Computed values

WC (space group F-43m) / DFT (r2SCAN) / DOS near EF (about ±0.2 eV): 0.502 states/eV per atom / Fermi velocity averaged over the Fermi surface: 4.476 10⁵ m/s
NiMo (space group P2/m), on the lattice of NiFe / DFT (PBEsol) / DOS near EF (about ±0.2 eV): 0.687 states/eV per atom
La6ZnGeC2 (space group P4/mmm, No. 123) / DFT (PBEsol) / DOS near EF (about ±0.2 eV): 0.969 states/eV per atom
In2NAs (space group R3m, No. 160), -2% uniaxial strain along [0001] / DFT (r2SCAN) / DOS near EF (about ±0.2 eV): 0.102 states/eV per atom / strain energy: 3.509 meV atom⁻¹ / stress along the uniaxial loading direction (positive for tension): -2.648 GPa
Cu3In3Sn2 (space group P4mm, No. 99) / r2SCAN+rVV10 / DOS near EF (about ±0.2 eV): 0.376 states/eV per atom
rock-salt HfN / DFT (PBE) / DOS near EF (about ±0.2 eV): 0.310 states/eV per atom / Fermi velocity averaged over the Fermi surface: 10.70 10⁵ m/s / Voigt–Reuss–Hill shear modulus: 159.2 GPa / Hill-averaged Young's modulus: 399.7 GPa / c11: 593.0 GPa / c12: 111.1 GPa; vs observed: shear modulus = 174 GPa (rock salt), Young's modulus = 498 GPa (rock salt, orientation average from single-crystal elastic constants), C11 = 679 GPa (295 K, neutron scattering), C12 = 119 GPa (rock salt)
CoNiSi4 (space group P4/mmm, No. 123), -2.4% uniaxial strain along [100] / DFT (PBE) / DOS near EF (about ±0.2 eV): 0.176 states/eV per atom
KLaRu2Se6 (space group P4/mmm, No. 123) / WC / DOS near EF (about ±0.2 eV): 1.119 states/eV per atom / degree of spin polarisation around EF: -5.74 % / maximum site-projected spin moment: 0.549 μ_B
YAu2 (space group I4/mmm) / DFT (r2SCAN) / DOS near EF (about ±0.2 eV): 0.353 states/eV per atom / Fermi velocity averaged over the Fermi surface: 6.672 10⁵ m/s
VWC (space group Pmn21, No. 31), +0.8% uniaxial strain along [100] / DFT (r2SCAN) / DOS near EF (about ±0.2 eV): 0.509 states/eV per atom
Hf3PtSi4 (space group Pm) / DFT (r2SCAN) / DOS near EF (about ±0.2 eV): 0.307 states/eV per atom
W (space group Im-3m) / WC / DOS near EF (about ±0.2 eV): 0.467 states/eV per atom / Fermi velocity averaged over the Fermi surface: 8.261 10⁵ m/s
HfTiN2 (space group P-6m2, No. 187), +2.25% shear strain between [11-20] and [1-100] / DFT-LDA / DOS near EF (about ±0.2 eV): 0.283 states/eV per atom
NaW7 (space group P-4m2, No. 115), +3% biaxial strain in the (110) plane / DFT (PBE) / DOS near EF (about ±0.2 eV): 0.643 states/eV per atom / strain energy: 22.88 meV atom⁻¹ / average in-plane stress (tensile positive): 7.394 GPa
Ag5CuBi2 (space group Pm, No. 6) / DFT-LDA / DOS near EF (about ±0.2 eV): 0.328 states/eV per atom
CoAuIn4 (space group R-3m, No. 166), -1.2% biaxial strain in the (10-10) plane / DFT (PBE) / DOS near EF (about ±0.2 eV): 0.591 states/eV per atom / strain energy: 2.190 meV atom⁻¹ / average in-plane stress (tensile positive): -1.312 GPa
TiMoC2 (space group R-3m, No. 166), +1.2% uniaxial strain along [0001] / DFT (PBE) / DOS near EF (about ±0.2 eV): 0.336 states/eV per atom / Fermi velocity averaged over the Fermi surface: 5.135 10⁵ m/s / strain energy: 1.990 meV atom⁻¹ / stress along the uniaxial loading direction (positive for tension): 5.452 GPa
YScAuGa (space group F-43m, No. 216) / LDA (VWN) / DOS near EF (about ±0.2 eV): 0.805 states/eV per atom / Fermi velocity averaged over the Fermi surface: 3.258 10⁵ m/s
GaBSb2 (space group P3m1, No. 156) / DFT-LDA / DOS near EF (about ±0.2 eV): 0.097 states/eV per atom
PdReS4 (space group P2/m, No. 10), on the lattice of PtReS4 / rev-vdW-DF2 / DOS near EF (about ±0.2 eV): 0.594 states/eV per atom
HfW (space group Pm-3m, No. 221), +2.4% biaxial strain in the (110) plane / DFT-LDA / DOS near EF (about ±0.2 eV): 1.543 states/eV per atom / Fermi velocity averaged over the Fermi surface: 5.024 10⁵ m/s / strain energy: 14.50 meV atom⁻¹ / average in-plane stress (tensile positive): 5.061 GPa
Ti2O3 (space group R-3c), on the lattice of Fe2O3 / optB86b-vdW (remark: doubtful) / DOS near EF (about ±0.2 eV): 0.319 states/eV per atom
Fe3PtNi (space group P4mm, No. 99), +1.6% uniaxial strain along [001] / DFT (PBEsol) (remark: doubtful) / DOS near EF (about ±0.2 eV): 0.795 states/eV per atom / strain energy: 1.192 meV atom⁻¹
Ta4NbC5 (space group I4/mmm, No. 139) / DFT (PBE) / DOS near EF (about ±0.2 eV): 0.324 states/eV per atom